## In32O47S in C2, start: r²SCAN
GW (G₀W₀@r2SCAN) results
computed band gap: 2.63 eV

## tetragonal In2NZr4 in I41/amd
r2SCAN results
shear modulus: 57 GPa
Young's modulus: 148 GPa

## orthorhombic CPtZr3 in Pnma
r2SCAN+rVV10 results
bulk modulus: 169 GPa

## monoclinic Hg3S4Tl2 in C2/c
HSE06 results
computed band gap: 2.32 eV
experimental value: optical gap 2.05 eV (at an unstated temperature)

## tetragonal Nb4Ni4P4V in I4/m
r2SCAN results
net moment: 0.00 μB/atom

## TlCdBr3 in Pnma, (001) surface
HSE06, as a correction to r2SCAN results
electron affinity by HSE06: 3.06 eV
ionisation energy by HSE06 at the most stable face: 6.71 eV

## monoclinic O4TeZn in P2/c
r2SCANh results
energy of formation: -1.25 eV/atom

## cubic Cd7Te8Zn in F-43m, interstitial iron (Fe_i)
r2SCAN+rVV10 results
change of the cell's net moment with one Fe atom added: 2.07 μB

## trigonal tantalum heminitride(20-21) surface in P-31m
r2SCAN results
work function: 3.64 eV

## orthorhombic Al4CaO8Sr in Imm2, neutral aluminum vacancy defect (VAl), Al-rich regime
r2SCAN results
defect formation energy: 11.90 eV

## antiperovskite CInTi3 in Pm-3m
r2SCAN results
volume: 15.2 Å³/atom

## orthorhombic CsGaP in Immm
r2SCAN+rVV10 results
net moment: 0.00 μB/atom

## orthorhombic Al5CoMn in Cmcm
r2SCAN results
shear modulus: 79 GPa
Young's modulus: 194 GPa

## cubic BZO
r2SCAN+rVV10 results
energy of formation: -3.67 eV/atom
experimental value: formation enthalpy -1779.4 kJ/mol

## tetragonal Mn9O16Zn3 in P-4m2
HSE06 results
volume: 10.9 Å³/atom

## orthorhombic B4MnMo3(111) surface in Pmm2
r2SCAN results
surface energy: 2.67 J/m2